First-principles data

hexagonal iron monogermanide, +1.6% axial strain in the [11-20] direction
functional: r2SCAN
density of states within about 0.2 eV of the Fermi level: 0.521 states/eV per atom
spin polarisation near the Fermi level: 1.05 %
largest spin moment on one atom: 2.400 μB
measured: unstrained FeGe (P6/mmm): ordered moment 1.6 μB (single crystal, for Fe, 4.2 K, single-crystal neutron diffraction)

ZrRuCoMg in No. 216, lattice parameters set to ZrRuCoAl values
functional: HSE06
spin polarisation near the Fermi level: -68.36 %
largest spin moment on one atom: 1.465 μB

C5H5NO3 in No. 62, under 2 GPa
functional: r²SCAN+D3(BJ)
longest distance from C to its first shell of neighbours: 1.467 Å
change in volume: -9.384 %

Mn5Fe2Pt3 in No. 123
functional: PBEsol
formation energy: -0.06 eV per atom

La2Pd4Ga3Si in No. 115
functional: HSE06
remark: doubtful
density of states within about 0.2 eV of the Fermi level: 0.427 states/eV per atom

FeTeBr in No. 160
functional: r²SCAN+rVV10
remark: not the ground state; doubtful: it relaxed to a cell whose proportions differ from the given one's by over 8%
formation energy: -0.37 eV per atom

Mg3Pt2In2 in No. 166
functional: r2SCAN
density of states within about 0.2 eV of the Fermi level: 0.279 states/eV per atom
shear modulus (Hill average): 28.88 GPa
Young's modulus (Hill average): 78.79 GPa
elastic constant C11: 165.8 GPa
elastic constant C12: 125.3 GPa
elastic constant C13: 39.35 GPa

MgCdSSe in R3m
functional: vdW-DF-cx
remark: doubtful: it includes the strain energy of another functional's geometry
formation energy: -0.98 eV per atom

TaW5Cr in No. 42
functional: r²SCAN+rVV10
density of states within about 0.2 eV of the Fermi level: 0.440 states/eV per atom

RbInI4O12 in No. 5
functional: M06-HF
calculated smallest direct gap: 11.11 eV

Au3AsSSe3 in No. 8
functional: PBEsol
volume: 24.2 Å³ per atom

Ni3Ag6InSb in Cm, +1% uniaxial strain along [010]
functional: PBEsol
density of states within about 0.4 eV of the Fermi level: 0.524 states/eV per atom
energy relative to the unstrained cell: 0.216 meV/atom
uniaxial stress, positive in tension: 0.343 GPa

CuNi in Pmma, on the lattice of CuPt
functional: r2SCAN
density of states within about 0.2 eV of the Fermi level: 0.953 states/eV per atom
mean Fermi velocity: 2.956 10⁵ m/s
spin polarisation near the Fermi level: -64.59 %
shear modulus (Hill average): 31.99 GPa
Young's modulus (Hill average): 79.35 GPa
largest spin moment on one atom: 0.662 μB
measured: Cu0.5Ni0.5 (alloy, Fm-3m): Young's modulus 200 GPa (film, homogeneous annealed foil, (111) texture, in-plane, microtensile test)

BaCaZr2O6 in Amm2
functional: MACE-MPA-0 (machine-learned potential)
volume: 15.1 Å³ per atom

carbon ditelluride (CTe2) in No. 205
functional: r²SCAN+rVV10
mean electron effective mass: 1.88 electron masses

AlAsSSe3 in No. 1, +1.6% axial strain along [010] at fixed cross-section
functional: PBEsol
energy relative to the unstrained cell: 0.274 meV/atom
uniaxial stress, positive in tension: 0.454 GPa

hafnium(III) nitride (HfN) in No. 189, under biaxial strain of +3% in the (0001) plane
functional: AM05
density of states within about 0.2 eV of the Fermi level: 0.635 states/eV per atom
energy relative to the unstrained cell: 33.45 meV/atom
mean in-plane stress, positive in tension: 13.74 GPa

silicon(IV) oxide (SiO2) in No. 14, -3% (001) biaxial strain, out-of-plane dimension fixed
functional: PBEsol
calculated band gap: 5.78 eV
measured: unstrained SiO2 (phase not stated): band gap 9.0 eV (indirect)

Pt2PdNi4 in No. 12, FM ordering
functional: r2SCAN
density of states within about 0.4 eV of the Fermi level: 1.058 states/eV per atom
spin polarisation near the Fermi level: -64.70 %
largest spin moment on one atom: 0.868 μB

Ga5AlB2N8 in P3m1, at 12 GPa
functional: PBEsol
calculated band gap: 2.84 eV

Pd4Cu3Ga in No. 65, Cmmm ordering, 42% unlike pairs
functional: PET-MAD-S 1.6 (machine-learned potential)
bulk modulus: 138 GPa

PbCu2SiTe4 in No. 23, lattice parameters set to BaCu2SiTe4 values
functional: HSE06
calculated band gap: 1.11 eV

ScGe3O6H3 in No. 160
functional: r2SCAN
mean electron effective mass: 0.86 electron masses

Fe2Pt7 in P-31m, +1.5% uniaxial strain along [0001]
functional: BEEF-vdW
density of states within about 0.2 eV of the Fermi level: 0.893 states/eV per atom
spin polarisation near the Fermi level: -27.09 %
largest spin moment on one atom: 3.109 μB

nickel titanium trioxide (NiTiO3) in No. 148
functional: PBEsol
volume: 9.9 Å³ per atom

In2AlPAs2 in P3m1, at 6 GPa
functional: PBEsol
volume: 23.5 Å³ per atom

LaAuIn5 in No. 123
functional: HSE06
bulk modulus: 60 GPa

Mg4CdSnS6 in No. 10
functional: PBEsol
lattice constant a: 6.491 Å
lattice constant b: 3.755 Å
lattice constant c: 9.310 Å
density: 3.811 g/cm³
mean distance to the nearest neighbour: 2.623 Å
β of the conventional cell: 90.13 °

Rb2PtBrCl2I in No. 38
functional: LDA
calculated band gap: 1.28 eV

Ag2CdGeS3Se in No. 8
functional: HSE06
mean distance from the Ag site to its 4 nearest neighbours: 2.585 Å

KNaPH in P3m1, +3% uniaxial strain along [11-20]
functional: HSE06
lattice constant a: 4.973 Å
lattice constant c: 4.336 Å
density: 1.650 g/cm³
mean distance to the nearest neighbour: 2.172 Å
shortest distance from Na to its first shell of neighbours: 2.868 Å
longest distance from Na to its first shell of neighbours: 2.917 Å

Pd9CuSn2 in No. 123, +2% axial strain in the [110] direction
functional: r2SCAN
lattice constant a: 4.034 Å
lattice constant c: 11.46 Å
density: 11.21 g/cm³
mean distance to the nearest neighbour: 2.756 Å
shortest distance from Sn to its first shell of neighbours: 2.783 Å
longest distance from Sn to its first shell of neighbours: 2.878 Å